When CSi (P63mc) is measured, the formation enthalpy is -65.2 kJ/mol (6H, 298 K).
Task: estimate the PBE result for moissanite-6H (CSi) (started as P63mc (form 1)) (remark: doubtful: it includes the strain energy of another functional's geometry).
Answer: enthalpy of formation -0.2 eV atom⁻¹

Task: estimate the PBE result for the Ti-Mo-Co compound Ti$_2$MoCo [P2/m].
Answer: enthalpy of formation -0.1 eV atom⁻¹

Task: estimate the LDA result for MoSSe [P-6m2] (remark: doubtful: it includes the strain energy of another functional's geometry).
Answer: enthalpy of formation -0.9 eV atom⁻¹

When AlRh (Pm-3m) is measured, the formation enthalpy is -212.7 kJ/mol, or -1.102 eV/atom (powder, direct synthesis calorimetry).
Task: estimate the PBE result for B2 AlRh.
Answer: enthalpy of formation -1.1 eV atom⁻¹